We ran vdW-DF-C09 on substitutional gallium on the aluminum site (Ga_Al) (6-fold site) in θ-alumina (space group No. 12) (site fraction 1/12) and found that its theoretical largest energy gap near the Fermi level is 4.249 eV and its theoretical highest occupied to lowest unoccupied eigenvalue gap is 4.249 eV. Experimentally, undoped Al2O3 (θ, C2/m) has a band gap of 7.4 eV.

When orthorhombic Si4Ta3Ti (space group No. 69) is calculated with PW91, the E_form is -0.30 eV per atom.

We ran SevenNet-0 (machine-learned potential) on the neutral gallium self-interstitial (Ga_i) in tetragonal CoGa8Y2 (space group No. 123) (33-atom host supercell, chemical potentials taken from the elemental phases) (remark: doubtful) and found that its defect formation energy is 0.06 eV.

When monoclinic BaHfO6SnSr (space group No. 10) is calculated with SevenNet-0 (machine-learned potential), the Debye temperature from elastic wave velocities is 469.4 K.

We ran PET-OMat-S+D3(BJ) (machine-learned potential) on the neutral aluminum self-interstitial (Al_i) in tetragonal AlIn7N8 (space group No. 111) (32-atom host supercell, chemical potentials taken from the elemental phases) and found that its defect formation energy is 2.44 eV.

When a neutral aluminum antisite on the indium site (Al_In) (site 1 of 2) in orthorhombic AlAs2In (space group No. 46) (32 atoms per supercell) is calculated with PBE, the avg. 1NN radial relaxation around the defect (+ outward, − inward) is -0.134 angstrom and the largest host-atom relaxation distance is 0.137 angstrom.

We ran PBEsol on CsCl-type rubidium bromide and found that its length of lattice vector a is 4.072 angstrom, its crystal density is 4.066 g/cc, its average nearest-neighbour interatomic distance is 3.527 angstrom and its minimum atomic pair distance r_min is 3.527 angstrom. In experiments on RbBr (Fm-3m), the density is 3.35 g/cm³ (single crystal, 300 K).

When a (110) slab of boron nitride (roughly 8 angstroms thick) is calculated with PBE0@PBE, the theoretical E_gap is 4.60 eV.

When a neutral lanthanum-site vacancy (V_La) in hexagonal FH2La (space group No. 191) (32 atoms per supercell) is calculated with RPBE (remark: doubtful), the net μ_spin per cell is 0.491 μB and the highest spin moment of any atom is 0.052 μB.

When hexagonal Au2Ga2In (space group No. 194) is calculated with PBEsol+D3(BJ)+SOC, the electronic density of states near the Fermi level (within about 0.4 eV) is 0.335 states/eV per atom.

We ran PBE+D3 on monoclinic O8SiSn3 (space group No. 3) and found that its CBM effective mass is 0.20 m₀.

We ran WC on a neutral lutetium-site vacancy (V_Lu) in AuBe5-type Cu5Lu (24 atoms per supercell) and found that its electronic density of states near the Fermi level (within about 0.4 eV) is 0.445 states/eV per atom.

We ran PBEsol on the (11-20) surface of CdZnSSe (space group P3m1) (8.1 Å film) and found that its theoretical smallest valence-to-conduction band gap at the same k-point is 1.953 eV. In experiments on Cd0.5Zn0.5S0.5Se0.5 (wurtzite, P63mc), the band gap is 2.45 eV (film, 300 K, optical transmission).

We ran PBEsol on Sn substituting for Al (next to 9 Al and 3 Co) in CoAl (space group P-3m1) (8.33% Sn) and found that its length of lattice vector a is 2.679 angstrom, its c-axis length is 12.66 angstrom, its ⟨dNN⟩ (dopant site, 12-fold coordination) is 2.744 angstrom and its ΔV_atom/V_atom is 3.031 %.

When a two-dimensional (2D) nanosheet of rhombohedral BrIPb (space group No. 160) (3 layers thick) is calculated with rSCAN (remark: doubtful), the EA is 3.77 eV.

When monoclinic Ge2Si3Sn3 (space group No. 8) is calculated with r2SCAN, the electronic density of states near the Fermi level (within about 0.4 eV) is 0.126 states/eV per atom and the E_mix (ref. Sn3Ge5 and Sn3Si5, both Cm) is 9.512 meV atom⁻¹.

When substitutional phosphorus on the selenium site (P_Se) (site 2 of 3) in trigonal Ga4Se3Te (space group No. 156) (site fraction 1/12) is calculated with MACE-MPA-0+D3(BJ) (machine-learned potential), the energy of substitution is 1.08 eV.

We ran PBE+D3(BJ) on tetragonal Ba2OPbSr (space group No. 123) and found that its maximum zone-centre vibrational frequency of the computational cell is 216.1 1/cm.

When rhombohedral BiSbSe2Te (space group No. 166) is calculated with PBE+D3(BJ), the length of lattice vector a is 4.168 angstrom, the c-axis length is 57.57 angstrom, the crystal density is 7.089 g/cc, the average nearest-neighbour interatomic distance is 2.907 angstrom and the mean interlayer distance is 9.595 angstrom.

When CoNi3SiGe3 (space group Pm) is calculated with r2SCAN, the length of lattice vector a is 5.230 angstrom, the unit cell dimension b is 3.371 angstrom and the c-axis length is 5.820 angstrom.

We ran LDA on substitutional germanium on the arsenic site (Ge_As) (site 1 of 2) in triclinic Al5As2PSb2 (space group No. 1) (site fraction 1/6) (remark: doubtful: it includes the strain energy of another functional's geometry) and found that its energy of substitution is 1.56 eV.

We ran HSEsol on a neutral Ge vacancy (next to 4 Si) in SnGe2Si7 (space group Cm) (30-atom cell) (remark: doubtful: the moment doesn't fit the electron count, so bands are partly filled on this k-mesh) and found that its theoretical highest occupied to lowest unoccupied eigenvalue gap is 0.000 eV, its net μ_spin per cell is 0.988 μB and its highest spin moment of any atom is 0.068 μB.

We ran PBE on orthorhombic Ge4ScTa (space group No. 22) and found that its length of lattice vector a is 5.161 angstrom, its unit cell dimension b is 8.830 angstrom, its c-axis length is 9.046 angstrom, its crystal density is 8.321 g/cc, its average nearest-neighbour interatomic distance is 2.698 angstrom and its minimum atomic pair distance r_min is 2.690 angstrom.

When the hexagonal trivanadium tetrasulfide (0001) surface (space group No. 176) (d_slab = 8.0 Å) is calculated with rev-vdW-DF2 (remark: doubtful: it includes the strain energy of another functional's geometry), the γ_surf is 1.17 J m-2.